Computed values

With HSE06, we obtain for Cu$_3$Cd (Pm-3m) (remark: doubtful: it includes the strain energy of another functional's geometry) an enthalpy of formation of 0.0 eV/atom.

With HSE06, we obtain for Mg2AgGaTe4 (I-42m) (+1.5% uniaxial strain along [001]) (remark: without LO-TO splitting) a highest-frequency Γ mode without LO–TO splitting of 260 1/cm.

With DD-RSH-CAM, we obtain for Rb$_2$MgSiSe$_4$ (I-42m) a computed band gap of 4.6 eV.

With HSE06, we obtain for In$_2$B$_4$As$_3$N$_3$ (P3m1) a computed band gap of 0.0 eV.

Calculations on ZrTaFeAl$_3$ (R3m) with rMS-RPBEl yield a net magnetic moment μ of 0.4 μB per atom.

Calculations on calcium ferrite-type SrIn$_2$O$_4$ (+2.4% uniaxial strain along [001]) with r2SCAN yield an ε(0) of 13. Experimentally, unstrained SrIn2O4 (Pnma) has a static permittivity of 12.3 (polycrystal, 96.5% dense, microwave dielectric measurement).

With rSCAN, we obtain for Rb$_3$ClBr$_2$ (P-3m1) an enthalpy of formation of -2.1 eV/atom.

Calculations on PdO$_2$ (P-3m1) with HSE06+D3 (remark: without LO-TO splitting) yield a highest-frequency Γ mode without LO–TO splitting of 625 1/cm.